Computed values

## hexagonal Zr$_2$MoB$_6$ [P6/mmm]
MS1 results
average volume per atom: 9.7 A^3/atom

## monoclinic Cd$_3$SbBrCl$_2$ [Pm]
PBEsol results
average volume per atom: 33.1 A^3/atom

## trigonal TiSeTe [P3m1]
rVV10 results
average volume per atom: 25.4 A^3/atom

## Ti4Cr4C3N [I4mm]
PBEsol results
average volume per atom: 10.5 A^3/atom

## D019 Fe$_3$Sn [P6$_3$/mmc], +1% uniaxial strain along [1-100]
OFR2 results
average volume per atom: 13.5 A^3/atom
measured: unstrained Fe3Sn (P63/mmc): volume = 13.98 Å³/atom (diffraction)

## β-cristobalite silica [I$\bar{4}$2d]
non-SCC DFTB (tight binding) results
average volume per atom: 14.1 A^3/atom
measured: SiO2 (P3221): volume = 12.55 Å³/atom (diffraction)

## rhombohedral barium zirconate [R$\bar{3}$c]
LDA results
average volume per atom: 14.3 A^3/atom
measured: BaZrO3 (Pm-3m): volume = 14.73 Å³/atom (diffraction)

## tetragonal SrZn$_4$Si$_3$ [P4/mmm]
r2SCAN+SOC results
average volume per atom: 18.1 A^3/atom

## orthorhombic Cu$_3$Ni$_3$Sn$_2$ [Fmmm], +3% biaxial strain in the (100) plane
PBEsol results
average volume per atom: 13.2 A^3/atom

## rhombohedral La$_2$GaFeO$_6$ [R$\bar{3}$]
r2SCAN+rVV10 results
remark: not the ground state
average volume per atom: 11.9 A^3/atom

## trigonal SiWCN [P3m1]
OFR2 results
average volume per atom: 10.9 A^3/atom

## trigonal Au$_2$PdInSb [P3m1]
PET-OMat-S (machine-learned potential) results
average volume per atom: 22.4 A^3/atom

## hexagonal SnFe$_3$Ge$_2$ [P6/mmm], -0.5% uniaxial strain along [11-20]
SevenNet-l3i5 (machine-learned potential) results
average volume per atom: 15.4 A^3/atom

## orthorhombic HfTaGe [Fmmm]
LDA results
average volume per atom: 17.1 A^3/atom

## orthorhombic ordered Ta$_3$Te$_{1.5}$S$_{0.5}$ [Amm2]
HSE06+D3(BJ) results
average volume per atom: 19.7 A^3/atom

## orthorhombic Cs$_2$CaS$_2$ [Ibam]
r²SCAN results
average volume per atom: 38.1 A^3/atom

## orthorhombic Sr$_2$Mg$_2$SiGe [Pmc2$_1$]
r²SCAN results
average volume per atom: 25.6 A^3/atom

## orthorhombic Rh$_3$Zn [Pmmm]
BEEF-vdW results
average volume per atom: 14.3 A^3/atom

## orthorhombic HgCdZn$_2$Se$_4$ [Pmm2]
PET-OMat-S (machine-learned potential) results
average volume per atom: 26.8 A^3/atom

## tetragonal Tl$_2$AsBi [I$\bar{4}$2d]
r²SCAN results
average volume per atom: 35.6 A^3/atom

## tetragonal Cu$_2$InGaTe$_4$ [I$\bar{4}$], +2.25% biaxial strain in the (110) plane
MACE-MPA-0 (machine-learned potential) results
average volume per atom: 30.7 A^3/atom

## trigonal Mg$_2$Pd$_3$Sn [P$\bar{3}$m1]
PET-OMAD-S (machine-learned potential) results
average volume per atom: 16.1 A^3/atom

## rhombohedral nickel stannate [R$\bar{3}$]
PET-OMat-S (machine-learned potential) results
average volume per atom: 11.5 A^3/atom

## La2AgCu [Amm2]
r²SCAN results
average volume per atom: 27.0 A^3/atom